{"compound": "BaNiCu2", "space_group": "R3m", "method": "PBEsol", "calculated VBM–CBM gap [eV]": 0.00}
{"compound": "tetragonal yttrium niobate", "method": "r2SCAN", "cell volume per atom [Å3/atom]": 12.4, "expt.": "YNbO4 (C2/c): volume 12.22 Å³/atom (diffraction)"}
{"compound": "ordered Sn0.5Ge0.5S0.5Se1.5", "space_group": "P2_1/m", "system": "+4.5% equibiaxial strain in (100)", "method": "optPBE-vdW", "strain-induced change in total energy [meV atom⁻¹]": 32.06, "⟨σ_∥⟩ (tension positive) [GPa]": 3.959}
{"compound": "LaAs2O4I", "space_group": "P4/mmm", "method": "r2SCAN", "density ρ [g/cm3]": 5.996, "average nearest-neighbor distance ⟨d_NN⟩ [Å]": 2.294, "length of lattice vector a [Å]": 3.768, "lattice parameter c [Å]": 9.358, "⟨d_NN⟩ (As site, 4-fold coordination) [Å]": 2.068}
{"compound": "FePdNi", "space_group": "Cmcm", "method": "PBEsol", "calculated VBM–CBM gap [eV]": 0.00}
{"compound": "TiCoGe", "space_group": "P6_3mc", "method": "PBEsol", "transverse sound velocity v_t of the polycrystalline aggregate [km/s]": 3.003, "Debye temperature (elastic) [K]": 420.4}
{"compound": "NbCr6Mo", "space_group": "P4/mmm", "method": "PBEsol", "cell volume per atom [Å3/atom]": 12.5}
{"compound": "Hf2TeSe6", "space_group": "P-31m", "method": "BEEF-vdW", "ΔE_f [eV per atom]": -0.86}
{"compound": "Au4Ni3", "space_group": "Cm", "method": "optB88-vdW", "electronic density of states near the Fermi level (within about 0.2 eV) [states/eV per atom]": 1.173, "spin polarization around the Fermi energy [%]": -54.35, "largest local magnetic moment (spin contribution) [μ_B]": 0.315}
{"compound": "TiAl2", "space_group": "I41/amd", "system": "+2% biaxial strain in the (001) plane", "method": "vdW-DF2", "electronic density of states near the Fermi level (within about 0.4 eV) [states/eV per atom]": 0.473}
{"compound": "Cs3K2AgSb2", "space_group": "R-3m", "system": "-3.6% equibiaxial strain in (10-10)", "method": "HSE06", "length of lattice vector a [Å]": 6.352, "lattice parameter c [Å]": 28.67, "density ρ [g/cm3]": 4.249, "average nearest-neighbor distance ⟨d_NN⟩ [Å]": 3.271, "shortest Cs nearest-neighbour distance [Å]": 3.654, "distance from Cs to its farthest first-shell neighbor [Å]": 4.508}
{"compound": "Ca2BiI", "space_group": "P3m1", "method": "LDA", "wavenumber of the lowest-lying optical phonon at the Brillouin zone centre (negative if imaginary) [1/cm]": 50.70}